Calculated properties

Measurements on Bi2OS2 (P4/nmm) find an optical gap of 0.99 eV (from a Tauc plot that assumes a direct transition, at an unstated temperature, by diffuse reflectance, on a powder).
Task: estimate the HSE06 result for Bi$_2$OS$_2$ (space group Cmc2$_1$).
Answer: calculated minimum direct band gap 2.181 eV

As measured, Al2Te3 (hexagonal, P63mc) has a band gap of 2.2 eV.
Task: estimate the TPSSh result for Al2Te3 (space group Cc).
Answer: calculated minimum direct band gap 2.265 eV

Task: estimate the DD-r²SCANH result for InLiSeS (space group I2$_1$2$_1$2$_1$).
Answer: calculated minimum direct band gap 3.541 eV

Q: What does evGW0@r²SCAN give for Na$_3$HF$_2$ (space group Immm) (uniaxial ε_[001] = +1.6%, ε$_⊥$ = 0)?
A: The calculated minimum direct band gap is 9.569 eV.

Q: What does HSE06 give for GeO (space group Imm2) (pressure: 4 GPa)?
A: The calculated minimum direct band gap is 2.645 eV.

Q: What does mBJ give for GaHg$_2$NaTe$_4$ (space group I-42m) (fixed AgHg$_2$GaTe$_4$ cell)?
A: The calculated minimum direct band gap is 1.090 eV.

In experiments on GeO2 (P3121), the band gap is 6.6 eV (hexagonal, quartz type).
Q: What does r2SCAN give for α-quartz GeO$_2$?
A: The calculated minimum direct band gap is 4.275 eV.

Task: estimate the GW (G0W0 from HSE06) result for ScIn2N3 (space group P-3m1).
Answer: calculated minimum direct band gap 2.258 eV

Q: What does LDA give for K2HfWO6 (space group Fm-3m)?
A: The calculated minimum direct band gap is 2.022 eV.

Q: What does HSE06 give for GaNaGeSeS$_3$ (space group P1)?
A: The calculated minimum direct band gap is 3.639 eV.

Task: estimate the HSEsol result for In2PAs (space group P3m1) (-2.4% biaxial strain in the (0001) plane).
Answer: calculated minimum direct band gap 0.729 eV

Q: What does HSE06 give for Li$_2$Cs$_2$SSe (space group P4mm)?
A: The calculated minimum direct band gap is 3.502 eV and the hole eff. mass (directional harmonic avg.) is 1.069 mₑ.

Q: What does PBEsol give for InRb$_2$CsCl$_6$ (space group R3)?
A: The calculated minimum direct band gap is 3.909 eV.

Q: What does evGW@r²SCAN give for AgAlO2 (space group Pna21) (+1.5% uniaxial strain along [001])?
A: The calculated minimum direct band gap is 3.392 eV.

When Al0.75Ga0.25N (alloy, wurtzite, P63mc) is measured, the band gap is 5.25 eV (film, 300 K, deep-UV photoluminescence).
Task: estimate the HSE12 result for Al$_3$GaN$_4$ (space group C2/m) ((001) in-plane biaxial strain of -1%).
Answer: calculated minimum direct band gap 5.660 eV

Task: estimate the HSE12 result for Cd$_3$MgO$_4$ (space group P-43m) (under uniaxial strain of +0.75% in the [110] direction).
Answer: calculated minimum direct band gap 2.247 eV, energy relative to the unstrained structure 0.198 meV atom⁻¹ and tension-positive uniaxial stress 0.564 GPa

As measured, Al0.40Ga0.60As (alloy, F-43m) has a band gap of 1.92 eV (film, 296 K, band-edge photoluminescence peak energy, composition by AES).
Q: What does PBEsol give for Al$_2$Ga$_3$As$_5$ (space group R3m)?
A: The calculated minimum direct band gap is 0.755 eV.

Q: What does evGW0@r²SCAN give for LaCa$_4$B$_3$O$_{10}$ (space group Cm) (pressure: 5 GPa)?
A: The calculated minimum direct band gap is 7.166 eV.

As measured, PbF2 (Fm-3m) has a band gap of 5.0 eV (CaF2 type, approximate).
Task: estimate the RS-DDH result for fluorite-type PbF$_2$.
Answer: calculated minimum direct band gap 6.963 eV

Task: estimate the HSE06 result for LaVO4 (space group I41/a).
Answer: calculated minimum direct band gap 4.915 eV

Q: What does HSE06 give for Ga$_2$In$_2$P$_3$Sb (space group R3m) (remark: doubtful)?
A: The calculated minimum direct band gap is 0.286 eV.

Q: What does LDA give for Al$_2$CaC$_2$ (space group P-3m1) (ε$_{biax}$ = -3.6% in the (0001) plane, all other strains zero)?
A: The calculated minimum direct band gap is 1.819 eV.

Q: What does HSE06 give for Al$_7$As$_5$Sb$_2$ (space group R3m) (pressure: 6 GPa)?
A: The calculated minimum direct band gap is 1.632 eV.

Task: estimate the GW (G0W0 from HSE06) result for AlBN$_2$ (space group Pc) (under uniaxial strain of +1.5% in the [001] direction).
Answer: calculated minimum direct band gap 4.989 eV